Crystal  Symmetry  Case  Functional  Remark  Result  experiment
PbSnO3  P4mm  -  LDA  -  mean atomic volume 13.3 A^3/atom  PbSnO3 (Fd-3m): volume = 15.39 Å³/atom (diffraction)
HfTi2C2N  P-3m1  -  TPSS  -  D(E) averaged from about 0.2 eV below to about 0.2 eV above E_F 0.236 states/eV per atom  -
Fe2SSe  P21/m  -3% uniaxial strain along [100], other dimensions held  PBE  doubtful  D(E) averaged from about 0.2 eV below to about 0.2 eV above E_F 0.417 states/eV per atom; spin polarization around the Fermi energy 28.43 %  -
Ba2ScTaO6  P4/mmm  -  SevenNet-l3i5 (machine-learned potential)  -  elastic stiffness c44 82.80 GPa  -
SiGe5N8  Pm  +0.75% biaxial strain in the (001) plane  LDA  -  calculated E_gap 2.56 eV  -
Pb4SSeTe2  Pmm2  -  GFN1-xTB (tight binding)  -  lowest zone-centre optic mode frequency (negative when imaginary) -155.9 1/cm  -
HfSSe  -  two-dimensional crystal  PBE  -  calculated E_gap 0.64 eV  -
CSi5  C2/m  -  PET-OMat-S (machine-learned potential)  -  formation energy 0.14 eV/atom  -
PdNi6AgIn4  Pmm2  -  PET-OMat-S (machine-learned potential)  -  mean atomic volume 16.9 A^3/atom  -
HfCoCuAl  Pmm2  -  r2SCAN  -  D(E) averaged from about 0.2 eV below to about 0.2 eV above E_F 0.636 states/eV per atom; avg. Fermi velocity v_F 3.827 10⁵ m/s  -
LaLuAl2O6  Imm2  -  PBE0@PBE  -  calculated smallest direct gap 7.108 eV  -
tetragonal SrC2  -  -  r2SCAN  -  mean atomic volume 19.0 A^3/atom  volume = 19.09 Å³/atom (diffraction)
CuAlCl4  P2/m  -1.2% uniaxial strain along [100]  r2SCAN  doubtful: it includes the strain energy of another functional's geometry  E_strained − E_unstrained 1.599 meV atom⁻¹  -
NbW3CrN5  P3m1  -1.5% biaxial strain in the (0001) plane, other dimensions held  PBEsol  -  calculated E_gap 0.00 eV  -
Zr3TiN4  Pm-3m  -  AM05  -  mean atomic volume 11.3 A^3/atom  -
HfZr2NbO8  P-4m2  at 8 GPa  PBEsol  -  mean atomic volume 10.4 A^3/atom  -
PdCoSi4  R-3m  -  PBE  -  calculated E_gap 0.00 eV  -
HfZrGe2O8  P2  -0.5% biaxial strain in the (100) plane  GLLB-SC  -  calculated E_gap 6.36 eV  -
Ga3AlN4  Amm2  +2% uniaxial strain along [010]  PBE  -  harmonic average of the effective mass of holes over crystal directions 0.452 m0  -
InGaPSb  P3m1  -2% biaxial strain in the (0001) plane  PBE  -  D(E) averaged from about 0.2 eV below to about 0.2 eV above E_F 0.189 states/eV per atom; avg. Fermi velocity v_F 3.418 10⁵ m/s; E_strained − E_unstrained 6.906 meV atom⁻¹; avg. in-plane stress (+ = tension) -1.932 GPa  -
Sn2GeN4  P21/m  -  PET-OMAD-S (machine-learned potential)  -  mean atomic volume 15.2 A^3/atom  -
RhPd  P4/mmm  -2.4% uniaxial strain along [110]  MACE-MPA-0 (machine-learned potential)  -  E_strained − E_unstrained 3.456 meV atom⁻¹; uniaxial tensile stress (negative in compression) -3.053 GPa  -
PbWO4  I41/amd  -  PBE  -  mean atomic volume 18.0 A^3/atom  PbWO4 (I41/a): volume = 14.87 Å³/atom (1 K, diffraction)
GaB5N5As  P3m1  -  r2SCAN+rVV10  -  mean atomic volume 9.5 A^3/atom  -
PbSnHf2O6  P4/mmm  -  PBEsol  -  lowest zone-centre optic mode frequency (negative when imaginary) -152.3 1/cm  -
TiNbCl6  Fm-3m  at 1 GPa  MACE-MPA-0 (machine-learned potential)  -  mean atomic volume 28.6 A^3/atom  -
MoCo2Al  Fm-3m  +1.5% uniaxial strain along [001]  PBE  -  D(E) averaged from about 0.2 eV below to about 0.2 eV above E_F 0.885 states/eV per atom; avg. Fermi velocity v_F 2.444 10⁵ m/s; spin polarization around the Fermi energy 23.35 %; maximum site-projected spin moment 1.123 μB  -
NbTaC2  P4/mmm  -  PBEsol  -  mean atomic volume 11.0 A^3/atom  -
Ga2TeSe  P-6m2  +2.4% biaxial strain in the (0001) plane  LDA  -  E_strained − E_unstrained 8.503 meV atom⁻¹; avg. in-plane stress (+ = tension) 2.138 GPa  -
HfSi5C3Ge3  P3m1  -  MACE-MPA-0 (machine-learned potential)  -  mean atomic volume 15.0 A^3/atom  -
α-PbO2-type SnO2  Pbcn  -  r2SCAN+D3(BJ)  -  static dielectric constant ε_0 11.6  SnO2 (cassiterite, P42/mnm): static permittivity = 14 (natural mineral, dielectric-liquid separation method)
In4TeSe2S  P3m1  -  PBE+D3(BJ)  without LO-TO splitting  top zone-centre optical mode 244 1/cm  -